Calculated properties

Within PBE, tellurium [I41/acd, #142] is found to have a ΔHf of 0.1 eV per atom. In the lab, Te (amorphous) shows a formation enthalpy of 2.7 kcal/mol (298 K, amorphous precipitate).

Within r2SCAN+rVV10, Na6VI8 [Fm-3m, #225] is found to have a calculated minimum vertical gap between the valence and conduction bands of 2.34 eV.

Within PBE, magnesium difluoride [P42/mmc, #131] is found to have a ΔHf of -3.3 eV per atom. When MgF2 (rutile, P42/mnm) is measured, the formation enthalpy is -1124 kJ/mol.

Within r2SCAN+rVV10, K2LiCrI6 [P-3m1, #164] is found to have a highest magnetic moment on any atom of 3.08 μB, a volume magnetization μ0M of 0.00 T and a min(E_non-FM) − EFM of -5 meV per magnetic atom.

potassium tetrachloridoferrate(III) [Pm, #6] was studied in r2SCAN+U+rVV10, where its volume per atom equals 29 Å³/atom. Experimentally, KFeCl4 (P21) has a volume of 29.37 Å³/atom (293 K, diffraction).

palladium dibromide [Pnnm, #58] was studied in r2SCAN, where its calculated bandgap energy equals 0.9 eV.

Li4EuSb2 [R-3m, #166] was studied in r2SCAN+rVV10, from the elastic constants, where its longitudinal elastic wave velocity of the polycrystalline aggregate equals 4.00 km/s, its transverse elastic wave velocity vt of the polycrystalline material equals 2.55 km/s and its ΘD (elastic) equals 294 K.

Within r2SCAN, LiMgGaH6 [P2/c, #13] is found to have a ΔHf of -0.1 eV per atom.

Within r2SCAN, Y3Sc2Sn3 [P63/mcm] is found to have a ΔHf of -0.8 eV per atom.

AcBC2N2 [P-1, #2] was studied in r2SCAN, where its crystal density equals 5.22 g/cc, its energy relative to competing phases equals 498 meV atom⁻¹ and its E_coh equals 6.25 eV per atom.

Within r2SCAN, Li7Ir2 [P-3m1] is found to have a calculated bandgap energy of 0.0 eV.

Within r2SCAN+U, MnFe2TcO6 [R3] is found to have a calculated bandgap energy of 1.6 eV.

cubic perovskite caesium calcium fluoride [Pm-3m, #221] was studied in an optimally tuned hybrid (PBE-based, with a spin-orbit correction), where its calculated Eg,dir − Eg,fund (OT hybrid functional) equals 0.00 eV.

Within HSE06, Rb2BeO2 [Ibam] is found to have a calculated minimum vertical gap between the valence and conduction bands of 3.87 eV.

Pb2PO3F3 [Cc, #9] was studied in r2SCAN+rVV10, where its calculated bandgap energy equals 4.3 eV.

TlMnZrF7 [Cmcm] was studied in r2SCAN+U+rVV10, where its volume per atom equals 15 Å³/atom. Experiment gives TlMnZrF7 (P21/m) a volume of 15.17 Å³/atom (293 K, diffraction).

lithium perchlorate [F-43m, #216] was studied in HSE06, where its calculated bandgap energy equals 7.8 eV.

PdAu2Bi3 [Cmcm, #63] was studied in r2SCAN, where its crystal density equals 13.24 g/cc, its energy relative to competing phases equals 26 meV atom⁻¹, its E_coh equals 3.06 eV per atom and its DOS at the Fermi level equals 0.41 per eV per atom.

BiSb2Se2 [C2/m, #12] was studied in r2SCAN+D4, where its ΔHf equals -0.2 eV per atom.

diarsenic trioxide [P2/c, #13] was studied in r2SCAN+D4, where its crystal density equals 4.67 g/cc and its energy relative to competing phases equals 269 meV atom⁻¹. As measured, As2O3 (amorphous) has a density of 3.79 g/cm³.

CoSbSe [Pmn21, #31] was studied in r2SCAN, where its net spin moment equals 0.0 μB per atom.

Lu(SeO3)F [P21/m, #11] was studied in HSE06, where its calculated bandgap energy equals 5.4 eV.

cesium monoxide [Fd-3m, #227] was studied in HSE06, where its calculated minimum vertical gap between the valence and conduction bands equals 2.27 eV. In the lab, Cs2O (R-3m) shows a smallest direct gap of 2.2 eV (powder, 4.2 K, optical absorption).

Within r2SCAN, potassium hexafluoroniobate(V) [Fm-3m, #225] is found to have a volume per atom of 24 Å³/atom. When KNbF6 (P-4c2) is measured, the volume is 16.85 Å³/atom (diffraction).

MnAlSi [I4mm, #107] was studied in r2SCAN, where its crystal density equals 5.13 g/cc, its energy relative to competing phases equals -24 meV atom⁻¹ and its E_coh equals 4.12 eV per atom.

Within r2SCAN, SrSi4As2 [Cmmm] is found to have a net spin moment of 0.0 μB per atom.

Within HSE06, BiHfO3F [P4/nmm, #129] is found to have a ΔHf of -2.7 eV per atom.

Within HSE06, α-GeSe [Pnma] is found to have a calculated bandgap energy of 1.4 eV. Experimentally, it has a band gap of 1.2 eV (optical).

Within r2SCAN+rVV10, Tl3Be2Br11 [P321] is found to have a net spin moment of 0.0 μB per atom.

Within r2SCAN, Li6TbCd [P4/nmm, #129] (remark: 4f moments left out; the magnetic order is undecided) is found to have a highest magnetic moment on any atom of 0.27 μB, a volume magnetization μ0M of 0.04 T, a magnitude of the spin polarization at the Fermi level of 5 % and a min(E_non-FM) − EFM of -3 meV per magnetic atom.

Within PBE, ZrFeSi [Pnma, #62] is found to have a ΔHf of -0.8 eV per atom.

Within r2SCAN, Rb4OI2 [I4/mmm, #139] is found to have a volume per atom of 40 Å³/atom.